Computed values

La2BeSb2Te in P-6m2, no. 187, at 1.5 GPa / PET-OMAD-S (machine-learned potential) / volume: 36.0 Å³ per atom
NbTaAg2O6 in R3, no. 146 / MACE-MPA-0 (machine-learned potential) / volume: 12.7 Å³ per atom
CrN in I4/mmm, -1% uniaxial strain along [001] / SevenNet-l3i5 (machine-learned potential) / volume: 9.0 Å³ per atom [experimental value: unstrained CrN (Fm-3m): volume 8.92 Å³/atom (diffraction)]
Si8Ge7C in F-43m, no. 216, (001) plane strained biaxially by -1% / DFT-LDA / volume: 18.8 Å³ per atom